YFe2 [P63/mmc]
functional: revPBE
magnetic moment: 0.99 μB per atom
observed: YFe2 (Fd-3m): net moment 0.967 μB/atom (at 4.2 K)

Lu4AlNbO10 [Cc, monoclinic], biaxially strained by +1.5% in the (001) plane
functional: GGA-PBE
average volume per atom: 14.7 Å³/atom

wurtzite GaN [P63mc], at 7.5 GPa
functional: GGA-PBE
(V − V0)/V0: -3.944 %

D022 TaAl3 [I4/mmm], -1% uniaxial strain along [001]
functional: DFT-LDA
D(E) averaged from about 0.2 eV below to about 0.2 eV above EF: 0.145 states/eV per atom
strain energy: 1.372 meV per atom
σ (uniaxial, tension positive): -2.847 GPa
Fermi-surface average of vF: 3.400 10⁵ m/s

PtReS4 [P2/m, monoclinic]
functional: optB88-vdW
average volume per atom: 18.7 Å³/atom

ordered SnS0.6Se0.4 [R-3m, rhombohedral]
functional: WC
average volume per atom: 25.4 Å³/atom

CsCl-type MnRh
functional: optB88-vdW
remark: doubtful
Fermi-surface average of vF: 3.531 10⁵ m/s

Ca2PF [R-3m, rhombohedral]
functional: HSE06@PBE
calculated smallest valence-to-conduction band gap at the same k-point: 1.813 eV

GeSb2Se2Te2, 2D sheet, +3.6% equibiaxial in-plane strain
functional: HSEsol
remark: doubtful
ionisation energy: 4.83 eV

YAl3B2N6 [P3m1, trigonal]
functional: PET-MAD-S 1.6 (machine-learned potential)
remark: doubtful: it relaxed to a cell whose proportions differ from the given one's by over 8%
lowest zone-centre optic mode frequency (negative when imaginary): 20.33 cm^-1

WMoSe2Te2 [P3m1, trigonal], [11-20]–[0001] shear strain: +2.25%
functional: GW (G0W0 from PBE)
calculated band gap: 0.93 eV

Sr2ScTaO6 [P4/mmm, tetragonal]
functional: GGA-PBE
remark: doubtful
hole effective mass (harmonic mean over directions): 1.481 mₑ